First-principles data

compound  symmetry  case  theory  remark  result  expt.
tetragonal BaTiO₃  -  biaxial ε∥ = -1.5%, (100) plane  LAK  -  calculated min. direct gap 2.716 eV  unstrained BaTiO3 (tetragonal, P4mm): smallest direct gap 3.13 eV (single crystal, 298 K, from k^2 extrapolation, optical absorption edge)
ordered Sn₀.₂₅Si₀.₇₅C  #215  under 4 GPa  DFT-PBEsol  -  static k value 11.5  -
ordered CdS₀.₅Se₀.₅  #115  -  DFT-PBE  -  formation energy -0.62 eV atom⁻¹  -
RbCuTiN2  P-4m2  -  DFT-PBEsol  -  cell volume per atom 16.3 Å³ per atom  -
FeAlO₃  #155  under 6 GPa  PET-OMat-S (machine-learned potential)  -  lowest Γ-point phonon frequency excluding acoustic modes (imaginary reported as negative) 203.2 cm^-1  -
MgCdSn₂P₄  #82  biaxial ε∥ = +1%, (001) plane  DFT-PBEsol  -  conduction-band effective mass 0.08 mₑ  -
D023 ZrAl₃  #139  under 15 GPa  DFT-r2SCAN  -  unit cell dimension a 3.860 Å; lattice constant c 16.55 Å; theoretical density 4.636 g/cm3; average nearest-neighbour interatomic distance 2.730 Å; shortest bond length from Zr to its first coordination sphere 2.731 Å; longest Zr bond length in the first coordination shell 2.902 Å  ZrAl3 (tetragonal, I4/mmm) at ambient pressure: density 4.1 g/cm³; ZrAl3 (ZrAl3 type (D0_23), I4/mmm) at ambient pressure: a = 4.01, c = 17.29 Å
CuAu-ordered In₀.₅Ga₀.₅Sb  -  -  DFT-PBE  -  unit cell dimension a 4.540 Å; lattice constant c 6.443 Å; theoretical density 5.353 g/cm3; average nearest-neighbour interatomic distance 2.754 Å; shortest bond length from In to its first coordination sphere 2.847 Å; longest In bond length in the first coordination shell 2.847 Å  -
Sr₂FeO₃Cl  #129  -3% axial strain in the [110] direction  DFT-PBEsol  doubtful  DOS within ~0.4 eV of EF 0.306 states/eV per atom; spin polarization ratio near the Fermi energy -59.20 %  -
Cs2AlGaS4  C2  +2.4% biaxial strain in the (001) plane, other dimensions held  DFT-r2SCAN  -  calculated min. direct gap 3.686 eV  -
In₂GaAlP₄  #115  biaxial ε∥ = +1%, (001) plane  PET-OMat-S (machine-learned potential)  -  strain energy Es 1.496 meV atom⁻¹; mean in-plane stress σ∥ (positive = tensile) 1.009 GPa  -
ordered W₀.₇₅Mo₀.₂₅O₃  #25  biaxial ε∥ = +1.5%, (100) plane  DFT-PBEsol  -  unit cell dimension a 5.255 Å; length of lattice vector b 10.80 Å; lattice constant c 3.996 Å; theoretical density 6.144 g/cm3; average nearest-neighbour interatomic distance 1.827 Å; shortest bond length from O to its first coordination sphere 1.716 Å  -
NbAl5  P6322  -  LAK  -  cell volume per atom 16.2 Å³ per atom  -
TiC  #156  -  rVV10  -  formation energy 0.23 eV atom⁻¹  TiC (NaCl type, Fm-3m): formation enthalpy -185 kJ/mol (298 K)
InGaZnO₄  #160  -1.5% axial strain in the [0001] direction  DFT (LDA)  -  strain energy Es 1.550 meV atom⁻¹; applied uniaxial stress (σ > 0 for tension) -2.868 GPa  -
Nb2WMoO8  Pmmm  -  DFT-PBEsol  -  theoretical density 7.269 g/cm3; average nearest-neighbour interatomic distance 1.990 Å; unit cell dimension a 2.789 Å; length of lattice vector b 6.962 Å; lattice constant c 6.984 Å; average distance from the Mo site to its 6 nearest neighbors 2.037 Å  -
wurtzite GaN  P63mc  at 16 GPa  GLLB-SC  -  calculated min. direct gap 3.903 eV  GaN (2H, P63mc) at ambient pressure: band gap 3.44 eV (direct)
Ru₃Pd₂Ge₂Si₃  #65  -  r²SCAN+D3(BJ)  -  DOS within ~0.2 eV of EF 0.276 states/eV per atom  -
Pt2SSeTe2  Pm  -  optB88-vdW  -  Debye temperature ΘD from the average sound velocity 216.9 K  -
BiSbTe₃  #71  -  DFT-PBE  -  DOS within ~0.2 eV of EF 0.668 states/eV per atom  -
Pd2SeTe  P-6m2  +1% biaxial strain in the (11-20) plane  DFT-PBE  -  calculated band-gap energy 0.00 eV  -
In₂PO₅  #2  biaxial ε∥ = -0.5%, (001) plane  MACE-MPA-0+D3(BJ) (machine-learned potential)  -  cell volume per atom 12.7 Å³ per atom  unstrained In2PO5 (P-1): volume 12.28 Å³/atom (diffraction)
Ta₂VN₃  #174  biaxial ε∥ = -2.25%, (0001) plane  DFT-PBEsol  -  cell volume per atom 10.2 Å³ per atom  -
InVNbO₆  #102  -  PBE+U  -  highest spin magnetic moment among all atomic sites 1.030 μ_B  -
anatase-type ZrO2  I41/amd  -  GW (G0W0@PBEsol)  -  calculated band-gap energy 5.74 eV  ZrO2 (phase not stated): band gap 5.8 eV (indirect)
Na₂TaNbO₆  #146  -  DFT-PBE  -  formation energy -2.60 eV atom⁻¹  -
Mn₆InSnC₂  #123  -  DFT-PBEsol  -  formation energy -0.08 eV atom⁻¹  -
GaAl₃As₃Sb  #8  -  DFT (LDA)  -  harmonic average of the effective mass of holes over crystal directions 0.179 mₑ  -
Tl2CoVF7  Imma  -  PBE+U  -  cell volume per atom 16.3 Å³ per atom  -
BaSrTi₂O₆  #44  biaxial ε∥ = +3.6%, (010) plane  MACE-MPA-0 (machine-learned potential)  -  cell volume per atom 13.5 Å³ per atom  -
FePt₃Ni₂  #47  -  DFT-PBE  -  unit cell dimension a 2.717 Å; length of lattice vector b 3.678 Å; lattice constant c 16.34 Å; theoretical density 15.43 g/cm3; average nearest-neighbour interatomic distance 2.649 Å  -
InNbS4  R-3m  -  PET-OMat-S (machine-learned potential)  -  lowest Γ-point phonon frequency excluding acoustic modes (imaginary reported as negative) -33.99 cm^-1  -